{"compound": "Na2ZnPtO4 (111)", "space_group": "P2/m", "method": "DFT (r2SCAN)", "VBM depth below vacuum [eV]": 4.4}
{"compound": "ordered Mg0.5Hg0.5Te", "space_group": "R3m", "method": "TASK", "computed offset of the lowest direct gap above the band gap from the TASK meta-GGA [eV]": 0.00}
{"compound": "Ga2AlN3", "space_group": "Cmc21", "method": "r2SCANh, of the electrons alone, at long wavelengths", "Δn": 0.032, "optical refractive index": 2.182}
{"compound": "K2Zn3O4", "space_group": "C2/c", "method": "DFT (r2SCAN)", "modulus of rigidity (G) [GPa]": 30, "modulus of elasticity [GPa]": 77}
{"compound": "Ru3Si7", "space_group": "Im-3m", "method": "r2SCAN, for the best-conducting or the mean polarisation", "remark": "above a zero of ε1 at 1.91 eV that is too damped to count", "lowest plasmon energy for the most conductive or the average polarisation [eV]": 21.04}
{"compound": "Zn2MnPd2O8", "space_group": "C2/m", "method": "DFT (r2SCAN)", "lowest Γ-point optical vibrational wavenumber [cm^-1]": 124}
{"compound": "NaCu3Se2", "space_group": "C2/m", "system": "(001) surface", "method": "DFT (r2SCAN)", "VBM depth below vacuum [eV]": 3.0}
{"compound": "alpha-LuAlB4", "method": "DFT (r2SCAN)", "lowest intraband plasma frequency over all polarization directions [eV]": 3.12, "largest principal plasma frequency [eV]": 5.44, "a-axis plasma frequency [eV]": 3.31, "Drude plasma frequency for E ∥ b [eV]": 3.12, "c-axis plasma energy ħω_p [eV]": 5.44, "square root of the Fermi-surface average of v_F² [10⁵ m/s]": 7.32}
{"compound": "BaNd2S4", "space_group": "Pnma", "method": "DFT (r2SCAN)", "remark": "4f levels left out", "computed Kane energy at the minimum direct band gap [eV]": 0.00}
{"compound": "Cd5Ga2Se8", "space_group": "I-4m2", "method": "hybrid DFT (HSE06)", "computed minimum vertical gap between the valence and conduction bands [eV]": 1.78}
{"compound": "CaAg2SiSe4", "space_group": "I222", "system": "gap: own, wavelength: 589, thickness: 500", "method": "r2SCAN with independent particles and r2SCANh's gap, where absorption reaches 1 per μm", "remark": "by direct transitions alone, 1.52 eV above the indirect gap", "photon energy at α = 1 × 10⁴ cm⁻¹ [eV]": 2.54}
{"compound": "PbCu2O2", "space_group": "C2/c", "experiment": "volume 15.08 Å³/atom (diffraction)", "method": "DFT (r2SCAN)", "mean atomic volume [Å³/atom]": 15}
{"compound": "Cs3Mo2N5", "space_group": "I41", "method": "DFT (r2SCAN)", "B0 [GPa]": 36}
{"compound": "MnAsO4", "space_group": "P21/c", "method": "hybrid DFT (HSE06)", "remark": "without scattering by spins", "κL along a at room temperature (HSE06, BTE) [W/m-K]": 3.55, "bb component of the lattice thermal conductivity tensor at room temperature (BTE with HSE06 force constants) [W/m-K]": 3.07, "κL along c at room temperature (HSE06, phonon BTE) [W/m-K]": 3.65, "average lattice thermal conductivity without isotope scattering at room temperature from the Boltzmann transport equation using HSE06 [W/m-K]": 3.02, "HSE06 BTE lattice thermal conductivity κL in the best-conducting direction at room temperature [W/m-K]": 4.15}
{"compound": "CuPtSbS3", "space_group": "P212121", "method": "DFT (r2SCAN)", "highest principal lattice thermal conductivity (LTC) at room temperature from an r2SCAN phonon BTE calculation [W/m-K]": 3.93}
{"compound": "CaGe2O3", "space_group": "Pnma", "method": "HSE06+D3", "computed band-gap energy [eV]": 2.9}
{"compound": "ZnCr2Te4", "space_group": "Fd-3m", "method": "DFT (r2SCAN)", "crystal density [g/cm3]": 6.09, "decomposition energy (negative if stable) [meV per atom]": -4, "cohesive energy [eV per atom]": 3.00, "total density of states (TDOS) at EF [per eV per atom]": 0.02}
{"compound": "SrCaTi2Ge2O10", "space_group": "P21", "method": "derived from HSE06, and from the Bethe-Salpeter equation (on r2SCAN's bands, from G0W0's gap), with any spin-orbit correction", "excitation energy of the lowest optically active exciton, including any spin-orbit correction [eV]": 4.26}
{"compound": "AgCd2GaTe4", "space_group": "I-42m", "method": "r2SCAN+rVV10", "B0 [GPa]": 46}
{"compound": "PdAu2Pb2", "space_group": "C2/c", "method": "DFT (r2SCAN)", "net magnetic moment μ [μB per atom]": 0.0}
{"compound": "OsGa3", "space_group": "P42/mnm", "system": "start: r²SCAN", "method": "GW (G₀W₀@r2SCAN)", "computed band-gap energy [eV]": 1.1}
{"compound": "Ca3Al2O6", "space_group": "I4/mmm", "method": "AMSET (on r2SCAN's bands)", "electron mobility in the photodiode [cm² V⁻¹ s⁻¹]": 29.5, "μh (photodiode) [cm² V⁻¹ s⁻¹]": 15.9}
{"compound": "ZnIn2SnP4 (102)", "space_group": "I-42m", "method": "r2SCAN+rVV10", "VBM depth below vacuum [eV]": 5.4}
{"compound": "inverse trirutile Cr2WO6", "space_group": "P42/mnm", "method": "hybrid DFT (HSE06)", "highest zone-centre vibrational wavenumber from HSE06, excluding the LO shift [cm^-1]": 888, "HSE06 integrated intensity of the strongest infrared band [km/mol per formula unit]": 3917, "volume-normalised total infrared band strength at the HSE06 level [km/mol per Å³]": 130.14, "fraction of the total IR intensity in the strongest line (HSE06) [%]": 32, "strongest IR-active phonon frequency from the HSE06 hybrid functional [cm^-1]": 607}